Calculated properties

According to r²SCAN, TaCo2Ga (space group Fm-3m) (-1.2% biaxial strain in the (001) plane) (remark: without LO-TO splitting) has an ω_max(Γ) of 242 cm-1. At the LDA level, solid hydrogen peroxide (HO) (space group P41212, tetragonal) (+0.8% isotropic strain within the (110) plane) (remark: doubtful: the cell may not be fully relaxed; without LO-TO splitting) shows an ω_max(Γ) of 2530 cm-1. According to HSE06, K2TlAsCl6 (space group R3) (remark: doubtful: the cell may not be fully relaxed; without LO-TO splitting) has an ω_max(Γ) of 259 cm-1. According to GFN1-xTB (tight binding), Ga3AlSbP3 (space group Pm, monoclinic) (remark: without LO-TO splitting) has an ω_max(Γ) of 361 cm-1. According to PET-MAD-S 1.6 (machine-learned potential), francium lead fluoride (FrPb2F5) (space group I4/mmm, tetragonal) (remark: without LO-TO splitting) has an ω_max(Γ) of 260 cm-1. According to r²SCAN, the Zr-Ag-In compound ZrAgIn (space group F-43m, cubic) (remark: without LO-TO splitting) has an ω_max(Γ) of 185 cm-1. According to r²SCAN, beta-ZrSi (remark: without LO-TO splitting) has an ω_max(Γ) of 400 cm-1. At the r²SCAN level, γ-Ge3N4 (remark: without LO-TO splitting) shows an ω_max(Γ) of 851 cm-1. When it is measured, the highest zone-centre phonon is 856 cm⁻¹ (powder, Raman spectroscopy). At the rVV10 level, Ge2SSeTe2 (space group P3m1, trigonal) (fixed Sn2SSeTe2 cell) (remark: without LO-TO splitting) shows an ω_max(Γ) of 214 cm-1. According to r²SCAN+rVV10, palladium aluminum fluoride (PdAlF6) (space group C2/m, monoclinic) (remark: without LO-TO splitting) has an ω_max(Γ) of 661 cm-1. According to HSE06, In3Al3Sb2As4 (space group P3m1, trigonal) ((11-20) plane strained biaxially by -3%, remaining dimensions unchanged) (remark: without LO-TO splitting) has an ω_max(Γ) of 397 cm-1. According to r²SCAN, BaAsO3 (space group Fm-3m) (remark: without LO-TO splitting) has an ω_max(Γ) of 580 cm-1. At the PET-OMat-S (machine-learned potential) level, the Lu-Pd-Pt-Bi compound Lu4Pd3PtBi4 (space group P-43m, cubic) (remark: without LO-TO splitting) shows an ω_max(Γ) of 140 cm-1. At the PBEsol level, Nb3TiC2Ge2 (space group P3m1, trigonal) (remark: without LO-TO splitting) shows an ω_max(Γ) of 650 cm-1. At the PBEsol level, Ta5Pd2 (space group I4/mmm) (remark: without LO-TO splitting) shows an ω_max(Γ) of 191 cm-1. According to SevenNet-0 (machine-learned potential), the Ru-Zn compound Ru3Zn (space group Pmmm, orthorhombic) (remark: without LO-TO splitting) has an ω_max(Γ) of 257 cm-1. According to r²SCAN, InGa3PAs3 (space group R3m, rhombohedral) (uniaxial [1-100] strain of +1%) (remark: without LO-TO splitting) has an ω_max(Γ) of 334 cm-1. At the r²SCAN level, Mo4GeSn3 (space group P-43m, cubic) (remark: without LO-TO splitting) shows an ω_max(Γ) of 238 cm-1. According to PBEsol, Co2FePb (space group Fm-3m) (remark: without LO-TO splitting) has an ω_max(Γ) of 203 cm-1. At the PBEsol level, HgSc4As4S (space group R3m, rhombohedral) (remark: without LO-TO splitting) shows an ω_max(Γ) of 374 cm-1. At the N12 level, copper scandium gallium selenide (Cu2ScGaSe4) (space group I-42m, tetragonal) (remark: without LO-TO splitting) shows an ω_max(Γ) of 270 cm-1. According to PBEsol, Mg2Cd2HgTe5 (space group Imm2) (-1.6% biaxial strain in the (100) plane) (remark: without LO-TO splitting) has an ω_max(Γ) of 257 cm-1. At the PET-OMat-S (machine-learned potential) level, copper nickel lead oxide (Cu2NiPbO4) (space group P2/m, monoclinic) (remark: not the ground state; without LO-TO splitting) shows an ω_max(Γ) of 644 cm-1. According to PBEsol, La2Sc3P4As (space group Imm2, orthorhombic) (remark: without LO-TO splitting) has an ω_max(Γ) of 316 cm-1. According to PBEsol, Li2TlPBr6 (space group R-3, rhombohedral) (remark: without LO-TO splitting) has an ω_max(Γ) of 335 cm-1. According to LDA, BaGaBi (space group P3m1) (remark: without LO-TO splitting) has an ω_max(Γ) of 156 cm-1. At the r²SCAN level, AlInGa2N2As2 (space group Pm) (remark: without LO-TO splitting) shows an ω_max(Γ) of 596 cm-1. At the r²SCAN level, calcium hafnium niobium antimonide (Ca2HfNbSb4) (space group P2/m, monoclinic) (remark: without LO-TO splitting) shows an ω_max(Γ) of 207 cm-1. At the PBEsol level, MgSiAs2 (space group Pna21, orthorhombic) (remark: without LO-TO splitting) shows an ω_max(Γ) of 400 cm-1. At the PBEsol level, the Ca-La-Ni-Cu compound CaLaNiCu (space group Amm2, orthorhombic) (uniaxial [001] strain of -1.5%) (remark: without LO-TO splitting) shows an ω_max(Γ) of 185 cm-1. At the r²SCAN level, LiLa2AuO2Se2 (space group P-4m2, tetragonal) (remark: without LO-TO splitting) shows an ω_max(Γ) of 440 cm-1. At the PET-MAD-S 1.6 (machine-learned potential) level, the V-Pd compound VPd2 (space group Immm, orthorhombic) (uniaxial [001] strain of -2.4%) (remark: without LO-TO splitting) shows an ω_max(Γ) of 235 cm-1.